Computed values

As measured, RhSb3 (Im-3) has a volume of 24.59 Å³/atom (diffraction).
Task: estimate the LAK result for skutterudite RhSb3.
Answer: average volume per atom 26.8 Å^3/atom

When LaB4 (P4/mbm) is measured, the volume is 11.21 Å³/atom (diffraction).
Task: estimate the HSEsol result for LaB4 (space group No. 127).
Answer: average volume per atom 10.9 Å^3/atom

Experimentally, Co2SiO4 (Pnma) has a volume of 10.56 Å³/atom (300 K, diffraction).
Q: What does LAK give for Co2SiO4 (space group Pnma)?
A: The average volume per atom is 10.8 Å^3/atom.

In the lab, Bi2Te3 (R-3m) shows a volume of 33.87 Å³/atom (diffraction).
Q: What does HSE06 give for rhombohedral Bi2Te3?
A: The average volume per atom is 36.4 Å^3/atom.

When CsCl (Pm-3m) is measured, the volume is 34.84 Å³/atom (diffraction).
Q: What does PBE give for alpha-CsCl (space group Pm-3m)?
A: The average volume per atom is 37.2 Å^3/atom.

As measured, Ho (P63/mmc) has a volume of 31.12 Å³/atom (diffraction).
Q: What does vdW-DF3-opt2 give for hcp Ho?
A: The average volume per atom is 29.9 Å^3/atom.

Experiment gives MgTe2O5 (Pbcn) a volume of 14.44 Å³/atom (295 K, diffraction).
Task: estimate the PBEsol result for MgTe2O5 (space group Pbcn).
Answer: average volume per atom 14.4 Å^3/atom

In experiments on GaTe (C2/m), the volume is 29.94 Å³/atom (diffraction).
Task: estimate the optB86b-vdW result for monoclinic GaTe.
Answer: average volume per atom 30.5 Å^3/atom

Task: estimate the OFR2 result for beta-Ge3N4.
Answer: average volume per atom 12.4 Å^3/atom

As measured, KTaO3 (Pm-3m) has a volume of 12.69 Å³/atom (298 K, diffraction).
Task: estimate the PBEsol result for KTaO3 (space group Pm-3m).
Answer: average volume per atom 12.7 Å^3/atom

Experimentally, Ba3P3O10Cl (Pca21) has a volume of 16.64 Å³/atom (293 K, diffraction).
Task: estimate the PBEsol result for Ba3P3O10Cl (space group No. 29).
Answer: average volume per atom 16.4 Å^3/atom

In the lab, K2O (Fm-3m) shows a volume of 22.22 Å³/atom (diffraction).
Task: estimate the optB88-vdW result for antifluorite K2O (space group Fm-3m).
Answer: average volume per atom 21.5 Å^3/atom

As measured, Hf2Au (I4/mmm) has a volume of 20.19 Å³/atom (diffraction).
Q: What does r2SCAN+rVV10 give for Hf2Au (space group No. 139)?
A: The average volume per atom is 20.1 Å^3/atom.

As measured, TiN (Fm-3m) has a volume of 9.49 Å³/atom (diffraction).
Q: What does r2SCANh give for osbornite (TiN)?
A: The average volume per atom is 9.4 Å^3/atom.

Experimentally, Ti5Ge3 (P63/mcm) has a volume of 16.06 Å³/atom (diffraction).
Task: estimate the BEEF-vdW result for Ti5Ge3 (space group No. 193).
Answer: average volume per atom 16.2 Å^3/atom

Experimentally, Ba2InSbSe5 (Cmc21) has a volume of 29.56 Å³/atom (153 K, diffraction).
Task: estimate the r2SCAN+D3 result for Ba2InSbSe5 (space group No. 36).
Answer: average volume per atom 29.9 Å^3/atom

Experimentally, Sr (Fm-3m) has a volume of 56.32 Å³/atom (diffraction).
Q: What does HSE06+D3 give for Sr (space group Fm-3m)?
A: The average volume per atom is 53.1 Å^3/atom.

Experiment gives GaMo4S8 (F-43m) a volume of 17.77 Å³/atom (diffraction).
Q: What does BLYP give for cubic GaMo4S8?
A: The average volume per atom is 19.4 Å^3/atom.

Experiment gives Nd10OSe14 (I41/acd) a volume of 25.10 Å³/atom (293 K, diffraction).
Q: What does vdW-DF-cx give for Nd10OSe14 (space group I41/acd)?
A: The average volume per atom is 24.9 Å^3/atom.

Task: estimate the vdW-DF2 result for EuCdGeS4 (space group No. 40).
Answer: average volume per atom 26.2 Å^3/atom

Q: What does r2SCAN give for CaB3O3(OH)5·4H2O (space group P21/c)?
A: The average volume per atom is 8.3 Å^3/atom.

Task: estimate the HSE06 result for Zr2SnC MAX phase (space group No. 194).
Answer: average volume per atom 17.9 Å^3/atom

Measurements on NbO2 (I41/a) find a volume of 11.72 Å³/atom (diffraction).
Q: What does optB88-vdW give for α-NbO2 (space group I41/a)?
A: The average volume per atom is 11.9 Å^3/atom.

As measured, PtS (P42/mmc) has a volume of 18.36 Å³/atom (diffraction).
Task: estimate the PBE result for PtS (space group No. 131).
Answer: average volume per atom 19.1 Å^3/atom

When BiSeI (Pnma) is measured, the volume is 32.34 Å³/atom (293 K, diffraction).
Q: What does BLYP give for BiSeI (space group No. 62) (remark: it relaxed far from the starting structure)?
A: The average volume per atom is 56.1 Å^3/atom.

Q: What does PET-OMATPES (a learned potential that was trained on r2SCAN), at its own relaxed structure and not DFT's give for LuSi (space group No. 63)?
A: The average volume per atom is 20.0 Å^3/atom.

When EuO (Fm-3m) is measured, the volume is 17.01 Å³/atom (diffraction).
Q: What does HSE06+D3 give for EuO (space group No. 225)?
A: The average volume per atom is 16.1 Å^3/atom.

In the lab, V6O13 (C2/m) shows a volume of 11.49 Å³/atom (diffraction).
Task: estimate the PBE+U result for V6O13 (space group No. 12).
Answer: average volume per atom 11.8 Å^3/atom

In the lab, MnWO4 (P2/c) shows a volume of 11.53 Å³/atom (diffraction).
Task: estimate the r2SCAN result for huebnerite MnWO4.
Answer: average volume per atom 11.4 Å^3/atom

Measurements on Li (Im-3m) find a volume of 21.63 Å³/atom (293 K, diffraction).
Task: estimate the r2SCAN, at 300 K with vibrations result for body-centered cubic Li.
Answer: average volume per atom 21.9 Å^3/atom

As measured, CaAl2 (Fd-3m) has a volume of 21.49 Å³/atom (diffraction).
Task: estimate the optB86b-vdW result for C15 CaAl2.
Answer: average volume per atom 21.0 Å^3/atom

Measurements on WO2 (P21/c) find a volume of 11.09 Å³/atom (diffraction).
Task: estimate the r2SCAN result for monoclinic WO2 (space group P21/c).
Answer: average volume per atom 11.1 Å^3/atom